We ran MACE-MPA-0 (machine-learned potential) on Br substituting for O (site 2 of 2) in La3BiO6 in R-3 (1 in 24) and found that its substitution energy E_sub is 2.1 eV.
We ran BLYP on the (110) surface of Si2C in I41/amd (5.7 Å film) and found that its calculated E_g is 0.0 eV.
When a Zn dopant on a Fe site (site 1 of 2) in triclinic iron trichloride (FeCl3) in P1 (substitution level 1/8) is calculated with rVV10, the calculated width of the largest electronic gap close to E_F is 0.789 eV and the calculated energy gap between occupied and unoccupied states is 0.000 eV.
When monoclinic Sc2SiGeO7 in P21 is calculated with rigid-ion Morse (force field), the K_0 is 143 GPa.
When a (010)-oriented monoclinic MgCd2Te3 surface in Cc (20.6 Å thick layer) is calculated with rMS-RPBEl (remark: doubtful: it includes the strain energy of another functional's geometry), the surface energy per unit area is 0.2 J/m^2.
We ran vdW-DF3-opt2 on cubic Mg4As3 in I-43d and found that its density of states within about 0.4 eV of the Fermi energy is 0.508 states/eV per atom.
When monoclinic In3Ga5Al2As2Sb8 in Pm is calculated with PET-OMat-S+D3(BJ) (machine-learned potential), the G_H is 24.23 GPa, the VRH Young's modulus is 62.40 GPa, the ω_max(Γ) of the simulation cell is 353.4 1/cm, the E_mix (ref. In4AlAsSb4 and Ga4AlAsSb4, both R3m) is 19.19 meV atom⁻¹, the Poisson's ratio (Voigt–Reuss–Hill average) is 0.288 and the empirical Vickers hardness estimate is 3.658 GPa.
When a Bi dopant on a Ge site (4-fold site) in orthorhombic Ba2Cu4SnGe3 in C222 (substitution level 1/9) is calculated with r2SCAN+SOC, the density of states within about 0.4 eV of the Fermi energy is 0.484 states/eV per atom.
We ran HSE06 on an In dopant on a Rh site in tetragonal La2IrRhP2O2 in P-4m2 (substitution level 1/4) and found that its density of states within about 0.4 eV of the Fermi energy is 0.290 states/eV per atom.
We ran LDA on a (001)-oriented monoclinic MgRuO4 surface in P21/c (10.0 Å thick layer) and found that its density of states within about 0.2 eV of the Fermi energy is 0.807 states/eV per atom.
We ran PBEsol on a Ca dopant on a Sm site in tetragonal SmAu2Si2 in I4/mmm (substitution level 1/5) and found that its density of states within about 0.4 eV of the Fermi energy is 1.418 states/eV per atom, its spin polarization near the Fermi level is 79.83 %, its net spin magnetic moment per cell is 22.77 μ_B and its largest atomic spin magnetic moment is 5.568 μ_B.
When the (11-20) surface of PdSn in P63/mmc (4.1 Å film) is calculated with PBEsol (remark: doubtful), the density of states within about 0.2 eV of the Fermi energy is 0.649 states/eV per atom.
We ran PBEsol on a Pb dopant on a Mg site in tetragonal MgIn2 in I4/mmm (substitution level 1/9) and found that its substitution energy E_sub is 0.4 eV.
We ran LDA on a neutral Ga interstitial in tetragonal SrAg3Ga in I4mm (periodic cell with 25 atoms) and found that its density of states within about 0.4 eV of the Fermi energy is 0.409 states/eV per atom.
We ran HSE06 on monoclinic ZnGa2Po2Te2 in C2 (remark: doubtful: it includes the strain energy of another functional's geometry) and found that its E_mix (ref. ZnGa2Po4 and ZnGa2Te4, both Fmm2) is 0.019 meV atom⁻¹.
When neutral antisite In on the Cr sublattice in rhombohedral InCrO3 in R-3 (periodic cell with 40 atoms) is calculated with PBEsol, the net spin magnetic moment per cell is 21 μ_B and the largest atomic spin magnetic moment is 2.519 μ_B.
We ran vdW-DF-C09 on a Zr dopant on a Ca site in orthorhombic Ca2IrPt3Si4 in C222 (substitution level 1/6) (remark: doubtful: it includes the strain energy of another functional's geometry) and found that its substitution energy E_sub is 0.4 eV.
We ran PBEsol on a neutral Si-site vacancy (site 1 of 3) in monoclinic ordered Sn0.4Ge0.3Si0.3 in Cm (30-atom cell, μ_i = μ_i(pure element)) and found that its formation enthalpy is 2.0 eV.
When Ba4SSe3 in Pmmm is calculated with MN12-SX, the calculated width of the largest electronic gap close to E_F is 2.704 eV and the calculated energy gap between occupied and unoccupied states is 2.704 eV.
When AlIn2GaAs4 in P-42m is calculated with PBEsol, the ω_max(Γ) of the simulation cell is 335.1 1/cm and the E_mix (ref. AlGa3As4 and AlIn3As4, both P-43m) is 10.43 meV atom⁻¹.
When a (100)-oriented monoclinic ScCuSSe surface in C2/m (12.4 Å thick layer) is calculated with PBEsol, the calculated minimum direct band gap is 0.614 eV.
When a (110)-oriented tetragonal HfZr2Zn3 surface in P4/mmm (7.0 Å thick layer) is calculated with r2SCAN+SOC (remark: doubtful: it includes the strain energy of another functional's geometry), the surface energy per unit area is 1.9 J/m^2.
We ran r²SCAN on trigonal ZnBi2O6 in P-31m (remark: doubtful: the gap is so narrow that the bands may be crossed or inverted) and found that its calculated E_g is 0.1 eV. Experiment gives ZnBi2O6 (P42/mnm) a band gap of 1.8 eV (approximate, n-type conductor).
We ran r2SCAN+D3(BJ) on a nanosheet of monoclinic Ag2CdP2S6 in C2/c (1-layer) and found that its calculated E_g is 2.5 eV. Experimentally, bulk Ag2CdP2S6 (C2/c) has a band gap of 2.49 eV (298 K, diffuse reflectance).
When a Br dopant on a Se site (site 2 of 4) in monoclinic Ti3Te2Se2 in Pm (Br doping level: 25%) is calculated with LDA, the density of states within about 0.4 eV of the Fermi energy is 0.739 states/eV per atom.
We ran r2SCAN+D3(BJ)-ATM on a (101)-oriented tetragonal Rh2PdSi2 surface in P4/mbm (10.3 Å thick layer) and found that its density of states within about 0.2 eV of the Fermi energy is 0.428 states/eV per atom.
When a Ga dopant on a Sc site in AlB2-type scandium diboride (Ga doping level: 12.5%) is calculated with r²SCAN, the density of states within about 0.4 eV of the Fermi energy is 0.275 states/eV per atom.
We ran HSE06 on the (0001) surface of Ag3Te in P63/mmc (9.5 Å film) and found that its density of states within about 0.2 eV of the Fermi energy is 0.215 states/eV per atom.
We ran r²SCAN on trigonal IrCo4Pt in P-3m1 (remark: without LO-TO splitting) and found that its highest phonon wavenumber at q = 0 (without LO–TO splitting) is 273 1/cm.
When triclinic silicon(IV) oxide (SiO2) in P-1 is calculated with DD-RSH-CAM, the calculated width of the largest electronic gap close to E_F is 10.81 eV and the calculated energy gap between occupied and unoccupied states is 10.81 eV. Experimentally, SiO2 (amorphous, fused silica) has a band gap of 9.0 eV (298 K).
When tetragonal ordered TiIn0.8Al0.2 in P4/mmm is calculated with r²SCAN, the V/N is 18 Å³ per atom.
We ran PBEsol on a (10-10)-oriented rhombohedral Sc4Rh2CuZn surface in R-3m (3.9 Å thick layer) and found that its surface energy per unit area is 1.6 J/m^2.